{"compound": "As1 Ir1 Se1", "space_group": "Pca2_1, no. 29", "system": "at 300 K", "method": "DFT (r2SCAN)", "κph ∥ a [W/(m K)]": 23, "κph ∥ b [W/(m K)]": 22, "lattice thermal conductivity along the c axis [W/(m K)]": 24}
{"compound": "F8 Ge1 Zn2", "space_group": "C2/m, no. 12", "system": "at 300 K", "method": "DFT (r2SCAN)", "lattice component of thermal conductivity (κl) [W/(m K)]": 3.2, "κ_lat without phonon-isotope scattering [W/(m K)]": 3.2, "κ_lat (grain size 100 nm) [W/(m K)]": 2.6, "phonon thermal diffusivity [mm²/s]": 1.1, "heat capacity at constant volume (Cv) [MJ/(m³ K)]": 3.00, "Cv-weighted anharmonic phonon linewidth as % of frequency": 5.3}
{"compound": "Ca1 Sb4 Te7", "space_group": "P-3m1, no. 164", "system": "at 300 K", "method": "r2SCAN+rVV10", "lattice component of thermal conductivity (κl) [W/(m K)]": 1.4, "κ_lat without phonon-isotope scattering [W/(m K)]": 1.4, "κ_lat (grain size 100 nm) [W/(m K)]": 1.2, "phonon thermal diffusivity [mm²/s]": 1.2, "heat capacity at constant volume (Cv) [MJ/(m³ K)]": 1.23, "Cv-weighted anharmonic phonon linewidth as % of frequency": 2.5}
{"compound": "sodalite-type Sr4Al6O12Se", "system": "at 300 K", "method": "DFT (r2SCAN)", "lattice component of thermal conductivity (κl) [W/(m K)]": 1.8, "κ_lat without phonon-isotope scattering [W/(m K)]": 1.8, "κ_lat (grain size 100 nm) [W/(m K)]": 1.6, "phonon thermal diffusivity [mm²/s]": 1.1, "heat capacity at constant volume (Cv) [MJ/(m³ K)]": 1.70, "Cv-weighted anharmonic phonon linewidth as % of frequency": 3.8}
{"compound": "La5 N1 O2 S4", "space_group": "C2/m, no. 12", "system": "at 600 K", "method": "DFT (r2SCAN)", "κph ∥ a [W/(m K)]": 1.5, "κph ∥ b [W/(m K)]": 2.2, "lattice thermal conductivity along the c axis [W/(m K)]": 1.1}
{"compound": "Ag1 In3 P2 Se2", "space_group": "P-4m2, no. 115", "system": "at 300 K", "method": "r2SCAN+rVV10", "κph ∥ a [W/(m K)]": 2.1, "κph ∥ b [W/(m K)]": 2.1, "lattice thermal conductivity along the c axis [W/(m K)]": 0.63}
{"compound": "Al1 Ga1 Ni1 O4", "space_group": "Imma, no. 74", "system": "at 600 K", "method": "r2SCAN+U", "lattice component of thermal conductivity (κl) [W/(m K)]": 16, "κ_lat without phonon-isotope scattering [W/(m K)]": 17, "κ_lat (grain size 100 nm) [W/(m K)]": 9.7, "phonon thermal diffusivity [mm²/s]": 4.2, "heat capacity at constant volume (Cv) [MJ/(m³ K)]": 3.90, "Cv-weighted anharmonic phonon linewidth as % of frequency": 1.8}
{"compound": "Al5 Sb3 Te3", "space_group": "Pmm2, no. 25", "system": "at 600 K", "method": "r2SCAN+rVV10", "κph ∥ a [W/(m K)]": 5.3, "κph ∥ b [W/(m K)]": 2.3, "lattice thermal conductivity along the c axis [W/(m K)]": 2.9}
{"compound": "yttrium orthoborate", "space_group": "R-3c, no. 167", "system": "at 300 K", "method": "DFT (r2SCAN)", "κph ∥ a [W/(m K)]": 6.5, "κph ∥ b [W/(m K)]": 6.5, "lattice thermal conductivity along the c axis [W/(m K)]": 6.5}
{"compound": "Ba1 O2 Pd1", "space_group": "Cmcm, no. 63", "system": "at 300 K", "method": "DFT (r2SCAN)", "lattice component of thermal conductivity (κl) [W/(m K)]": 7.1, "κ_lat without phonon-isotope scattering [W/(m K)]": 7.3, "κ_lat (grain size 100 nm) [W/(m K)]": 4.9, "phonon thermal diffusivity [mm²/s]": 3.9, "heat capacity at constant volume (Cv) [MJ/(m³ K)]": 1.84, "Cv-weighted anharmonic phonon linewidth as % of frequency": 2.3}
{"compound": "double perovskite Ba2ScTaO6", "system": "at 600 K", "method": "DFT (r2SCAN)", "lattice component of thermal conductivity (κl) [W/(m K)]": 3.7, "κ_lat without phonon-isotope scattering [W/(m K)]": 3.7, "κ_lat (grain size 100 nm) [W/(m K)]": 3.1, "phonon thermal diffusivity [mm²/s]": 1.3, "heat capacity at constant volume (Cv) [MJ/(m³ K)]": 2.80, "Cv-weighted anharmonic phonon linewidth as % of frequency": 4.2}
{"compound": "CsBeCrSe3", "space_group": "Cmcm", "system": "at 300 K", "method": "r2SCAN+rVV10", "lattice component of thermal conductivity (κl) [W/(m K)]": 3.3, "κ_lat without phonon-isotope scattering [W/(m K)]": 3.4, "κ_lat (grain size 100 nm) [W/(m K)]": 2.5, "phonon thermal diffusivity [mm²/s]": 2.1, "heat capacity at constant volume (Cv) [MJ/(m³ K)]": 1.55, "Cv-weighted anharmonic phonon linewidth as % of frequency": 1.4}
{"compound": "Mn2PdO6", "space_group": "P-31m", "system": "at 600 K", "method": "r2SCAN+U+rVV10", "κph ∥ a [W/(m K)]": 59, "κph ∥ b [W/(m K)]": 59, "lattice thermal conductivity along the c axis [W/(m K)]": 2.4}
{"compound": "barium monoferrite", "space_group": "Cmc2_1, no. 36", "system": "at 600 K", "method": "r2SCAN+U", "lattice component of thermal conductivity (κl) [W/(m K)]": 1.4, "κ_lat without phonon-isotope scattering [W/(m K)]": 1.4, "κ_lat (grain size 100 nm) [W/(m K)]": 1.2, "phonon thermal diffusivity [mm²/s]": 0.55, "heat capacity at constant volume (Cv) [MJ/(m³ K)]": 2.49, "Cv-weighted anharmonic phonon linewidth as % of frequency": 5.8}
{"compound": "MgAgAs-type ScAuSn", "system": "at 300 K", "method": "DFT (r2SCAN)", "lattice component of thermal conductivity (κl) [W/(m K)]": 11, "κ_lat without phonon-isotope scattering [W/(m K)]": 11, "κ_lat (grain size 100 nm) [W/(m K)]": 5.2, "phonon thermal diffusivity [mm²/s]": 6.1, "heat capacity at constant volume (Cv) [MJ/(m³ K)]": 1.76, "Cv-weighted anharmonic phonon linewidth as % of frequency": 0.66, "observed": "thermal conductivity = 11 W/(m K) (polycrystal, 295 K, less the electrons' part, flash diffusivity with Dulong-Petit heat capacity)"}
{"compound": "vacancy-ordered double perovskite cesium hexachlorotellurate(IV)", "space_group": "Fm-3m, no. 225", "system": "at 300 K", "method": "r2SCAN+rVV10", "lattice component of thermal conductivity (κl) [W/(m K)]": 0.53, "κ_lat without phonon-isotope scattering [W/(m K)]": 0.54, "κ_lat (grain size 100 nm) [W/(m K)]": 0.48, "phonon thermal diffusivity [mm²/s]": 0.41, "heat capacity at constant volume (Cv) [MJ/(m³ K)]": 1.29, "Cv-weighted anharmonic phonon linewidth as % of frequency": 7.4}
{"compound": "Bi2 Ca1 O6", "space_group": "P4_2/mnm, no. 136", "system": "at 600 K", "method": "DFT (r2SCAN)", "lattice component of thermal conductivity (κl) [W/(m K)]": 4.0, "κ_lat without phonon-isotope scattering [W/(m K)]": 4.0, "κ_lat (grain size 100 nm) [W/(m K)]": 3.0, "phonon thermal diffusivity [mm²/s]": 1.4, "heat capacity at constant volume (Cv) [MJ/(m³ K)]": 2.76, "Cv-weighted anharmonic phonon linewidth as % of frequency": 4.7}
{"compound": "lanthanum aluminum oxide", "space_group": "Imma, no. 74", "system": "at 300 K", "method": "DFT (r2SCAN)", "lattice component of thermal conductivity (κl) [W/(m K)]": 10, "κ_lat without phonon-isotope scattering [W/(m K)]": 10, "κ_lat (grain size 100 nm) [W/(m K)]": 8.6, "phonon thermal diffusivity [mm²/s]": 3.6, "heat capacity at constant volume (Cv) [MJ/(m³ K)]": 2.85, "Cv-weighted anharmonic phonon linewidth as % of frequency": 2.1, "observed": "LaAlO3 (R-3c): thermal conductivity = 9 W/(m K) (295 K)"}
{"compound": "Hg2 I1 K1 O2", "space_group": "P6_222, no. 180", "system": "at 300 K", "method": "r2SCAN+rVV10", "κph ∥ a [W/(m K)]": 1.5, "κph ∥ b [W/(m K)]": 1.5, "lattice thermal conductivity along the c axis [W/(m K)]": 0.47}
{"compound": "Ag1 O4 Pt1 Rh1", "space_group": "Imma, no. 74", "system": "at 300 K", "method": "DFT (r2SCAN)", "lattice component of thermal conductivity (κl) [W/(m K)]": 6.5, "κ_lat without phonon-isotope scattering [W/(m K)]": 6.5, "κ_lat (grain size 100 nm) [W/(m K)]": 4.8, "phonon thermal diffusivity [mm²/s]": 2.6, "heat capacity at constant volume (Cv) [MJ/(m³ K)]": 2.49, "Cv-weighted anharmonic phonon linewidth as % of frequency": 1.1}
{"compound": "Sr2Cu(PO4)2", "space_group": "C2/m", "system": "at 600 K", "method": "DFT (r2SCAN)", "lattice component of thermal conductivity (κl) [W/(m K)]": 1.7, "κ_lat without phonon-isotope scattering [W/(m K)]": 1.7, "κ_lat (grain size 100 nm) [W/(m K)]": 1.5, "phonon thermal diffusivity [mm²/s]": 0.66, "heat capacity at constant volume (Cv) [MJ/(m³ K)]": 2.57, "Cv-weighted anharmonic phonon linewidth as % of frequency": 5.5}
{"compound": "F1 Ir1 S1", "space_group": "R3m, no. 160", "system": "at 300 K", "method": "r2SCAN+rVV10", "κph ∥ a [W/(m K)]": 46, "κph ∥ b [W/(m K)]": 46, "lattice thermal conductivity along the c axis [W/(m K)]": 2.6}
{"compound": "Bi2 Sr1 Te4", "space_group": "R-3m, no. 166", "system": "at 300 K", "method": "r2SCAN+rVV10", "κph ∥ a [W/(m K)]": 2.4, "κph ∥ b [W/(m K)]": 2.4, "lattice thermal conductivity along the c axis [W/(m K)]": 0.82}
{"compound": "Mn1 O6 Si2 Zn1", "space_group": "C2/c, no. 15", "system": "at 600 K", "method": "r2SCAN+U", "κph ∥ a [W/(m K)]": 2.2, "κph ∥ b [W/(m K)]": 2.1, "lattice thermal conductivity along the c axis [W/(m K)]": 4.3}
{"compound": "Au1 Cr1 S2", "space_group": "R-3m, no. 166", "system": "at 600 K", "method": "DFT (r2SCAN)", "lattice component of thermal conductivity (κl) [W/(m K)]": 9.6, "κ_lat without phonon-isotope scattering [W/(m K)]": 9.7, "κ_lat (grain size 100 nm) [W/(m K)]": 6.2, "phonon thermal diffusivity [mm²/s]": 4.6, "heat capacity at constant volume (Cv) [MJ/(m³ K)]": 2.08, "Cv-weighted anharmonic phonon linewidth as % of frequency": 3.0}
{"compound": "Mg1 O4 Te1", "space_group": "P2_1/c, no. 14", "system": "at 300 K", "method": "DFT (r2SCAN)", "lattice component of thermal conductivity (κl) [W/(m K)]": 19, "κ_lat without phonon-isotope scattering [W/(m K)]": 19, "κ_lat (grain size 100 nm) [W/(m K)]": 11, "phonon thermal diffusivity [mm²/s]": 7.1, "heat capacity at constant volume (Cv) [MJ/(m³ K)]": 2.66, "Cv-weighted anharmonic phonon linewidth as % of frequency": 0.93}
{"compound": "Bi2 Pt4 Sb2 Ti3", "space_group": "I-42m, no. 121", "system": "at 300 K", "method": "DFT (r2SCAN)", "lattice component of thermal conductivity (κl) [W/(m K)]": 9.7, "κ_lat without phonon-isotope scattering [W/(m K)]": 9.8, "κ_lat (grain size 100 nm) [W/(m K)]": 4.2, "phonon thermal diffusivity [mm²/s]": 5.5, "heat capacity at constant volume (Cv) [MJ/(m³ K)]": 1.78, "Cv-weighted anharmonic phonon linewidth as % of frequency": 0.45}
{"compound": "Fe2TeO6", "space_group": "P42/mnm", "system": "at 300 K", "method": "r2SCAN+U", "lattice component of thermal conductivity (κl) [W/(m K)]": 19, "κ_lat without phonon-isotope scattering [W/(m K)]": 19, "κ_lat (grain size 100 nm) [W/(m K)]": 10, "phonon thermal diffusivity [mm²/s]": 6.6, "heat capacity at constant volume (Cv) [MJ/(m³ K)]": 2.83, "Cv-weighted anharmonic phonon linewidth as % of frequency": 1.3}
{"compound": "Fe3 Mn1 O5", "space_group": "Cmcm, no. 63", "system": "at 300 K", "method": "r2SCAN+U", "lattice component of thermal conductivity (κl) [W/(m K)]": 5.2, "κ_lat without phonon-isotope scattering [W/(m K)]": 5.2, "κ_lat (grain size 100 nm) [W/(m K)]": 4.1, "phonon thermal diffusivity [mm²/s]": 1.6, "heat capacity at constant volume (Cv) [MJ/(m³ K)]": 3.27, "Cv-weighted anharmonic phonon linewidth as % of frequency": 3.3}
{"compound": "thorium oxide sulfide", "space_group": "P4/nmm, no. 129", "system": "at 300 K", "method": "DFT (r2SCAN)", "lattice component of thermal conductivity (κl) [W/(m K)]": 10, "κ_lat without phonon-isotope scattering [W/(m K)]": 10, "κ_lat (grain size 100 nm) [W/(m K)]": 6.1, "phonon thermal diffusivity [mm²/s]": 5.0, "heat capacity at constant volume (Cv) [MJ/(m³ K)]": 2.03, "Cv-weighted anharmonic phonon linewidth as % of frequency": 1.4}
{"compound": "Ca2 O8 Pd3", "space_group": "R-3m, no. 166", "system": "at 600 K", "method": "DFT (r2SCAN)", "κph ∥ a [W/(m K)]": 14, "κph ∥ b [W/(m K)]": 14, "lattice thermal conductivity along the c axis [W/(m K)]": 7.7}
{"compound": "erbium oxysulphide", "space_group": "P-3m1, no. 164", "system": "at 300 K", "method": "DFT (r2SCAN)", "lattice component of thermal conductivity (κl) [W/(m K)]": 16, "κ_lat without phonon-isotope scattering [W/(m K)]": 16, "κ_lat (grain size 100 nm) [W/(m K)]": 8.8, "phonon thermal diffusivity [mm²/s]": 7.2, "heat capacity at constant volume (Cv) [MJ/(m³ K)]": 2.21, "Cv-weighted anharmonic phonon linewidth as % of frequency": 1.1}